Simulation summary

## ordered W$_{0.5}$Mo$_{0.5}$S$_2$ (Cm), two-dimensional structure, 1L
PBE+D3(BJ) results
enthalpy of formation: -0.9 eV per atom

## SrSnSe$_2$ (11$\bar{2}$0) (R$\bar{3}$m), thickness t = 4.4 Å
PBE results
surface energy γ: 0.3 J/m2

## ordered Ga$_{0.5}$Al$_{0.5}$N (Pmc2$_1$), neutral vacant N site (site 2 of 2), pure-element reservoirs, 32-atom supercell
PBE results
E$_{form}$: 4.6 eV

## Fe3Ge (Pm-3m), (111) surface, 8.3 Å film
PBEsol results
surface energy γ: 1.8 J/m2

## ordered Mg$_{0.5}$Cd$_{0.5}$Cl$_2$ (C2/m)
PET-OMAD-S+D3(BJ) (machine-learned potential) results
Hill-averaged shear modulus G$_H$: 13.40 GPa
Hill Young's modulus E$_H$: 34.19 GPa
Poisson's ratio (Voigt–Reuss–Hill average): 0.276

## Si2CGe (P3m1), (11-20) surface, 8.6 Å film
PBE results
average DOS within approximately ±0.2 eV of the Fermi level: 0.169 states/eV per atom

## Fe$_2$CoO$_3$ (001) (I4/mmm), thickness t = 6.3 Å
PBE results
WF: 3.4 eV

## Zr$_3$Si$_3$N$_8$ (C2)
PBEsol results
m$_e$*: 0.69 m0

## NiAl (10$\bar{1}$0) (R$\bar{3}$m), thickness t = 5.5 Å
PBE results
WF: 4.5 eV
experimental value: NiAl (CsCl structure (B2), Pm-3m): work function = 4.81 eV ((110) face, photoemission low-energy cutoff)

## TaMoO4 (Pm)
rSCAN results
remark: doubtful: it includes the strain energy of another functional's geometry
enthalpy of formation: -2.3 eV per atom

## ordered Cd$_{0.6}$Hg$_{0.4}$S$_{0.6}$Se$_{0.4}$ (R3m), neutral vacant Se site (next to 4 Cd), pure-element reservoirs, 40-atom supercell
SevenNet-0+D3(BJ) (machine-learned potential) results
E$_{form}$: 2.5 eV

## rhombohedral CrBr$_3$, two-dimensional structure, 1L
HSE06 results
calculated E$_g$: 3.1 eV
experimental value: bulk CrBr3 (R-3): optical gap = 1.48 eV (1.6 K, photoluminescence)

## ordered Zr$_{0.5}$Hf$_{0.5}$O$_2$ (010) (Pmmn), thickness t = 3.5 Å
r²SCAN results
electron affinity (EA): 2.3 eV

## MgCdZn2O4 (P3m1), (11-20) surface, 8.4 Å film
PBE results
electron affinity (EA): 4.5 eV

## Li$_4$MgHg$_2$Ge (R3m), Ag substitutional on Hg (8-fold site), 1 in every 8 substituted
SevenNet-l3i5 (machine-learned potential) results
energy of substitution: 0.1 eV

## ordered Mg$_{0.75}$Cd$_{0.25}$, (111) slab, thickness of about 13 Å, with substitution of the outermost Cd by Li
PBEsol results
WF: 3.8 eV

## LiAgI$_2$O$_6$ (P3)
WC results
calculated E$_g$: 2.0 eV

## fluorite-type CoSi$_2$ (111), thickness t = 12.3 Å
PBEsol results
⟨d$_{NN}$⟩: 2.288 Å
film thickness (nucleus to nucleus): 10.50 Å
minimum interatomic distance: 2.272 Å

## ordered AlAs$_{0.25}$Sb$_{0.75}$ (R3m)
r²SCAN results
m$_h$* (harmonic average over directions): 0.218 m0

## ordered In$_{0.8}$Ga$_{0.2}$P$_{0.4}$As$_{0.6}$ (Imm2)
PBE results
Debye temperature from elastic constants: 268.5 K

## ordered GeS$_{0.2}$Se$_{0.4}$Te$_{0.4}$ (010) (Cm), thickness t = 4.0 Å
HSE06 results
electron affinity (EA): 3.8 eV

## CdI2-type HfSe$_2$
optB88-vdW results
volume per atom: 25 Å3/atom

## VTaC2 (R-3m), neutral V vacancy, 28-atom cell, from the pure elements
PET-OMAD-S (machine-learned potential) results
E$_{form}$: 4.4 eV

## ordered CuIn$_{0.5}$Ga$_{0.5}$O$_2$ (10$\bar{1}$0) (P$\bar{3}$m1), thickness t = 8.2 Å
PBE results
calculated E$_g$: 0.3 eV